formula & space group & case & theory & volume [Å³ per atom] & lab value \\
\hline
MnP-type WP & Pnma & - & LDA & 14.1 & volume = 14.39 Å³/atom (diffraction) \\
CdZnHg2STe3 & Amm2 & - & PBEsol & 30.2 & - \\
tetragonal ordered In0.75Ga0.25As & P-4m2, #115 & +1.5% (110) biaxial strain & LC-ωPBE & 25.8 & - \\
Mn2RhB2 & Cmmm & - & r2SCAN & 10.0 & - \\
CaZrBi2 & R-3m & -1.2% uniaxial strain along [1-100] & r2SCAN & 29.9 & - \\
tetragonal Al2N4ScY & P4/mmm, #123 & - & HSE06 & 11.0 & - \\
tetragonal AgIr3Ru2 & P4/mmm, #123 & - & HSE06 & 14.3 & - \\
MoSi2-type Ti2Zn & - & - & PBEsol & 15.7 & - \\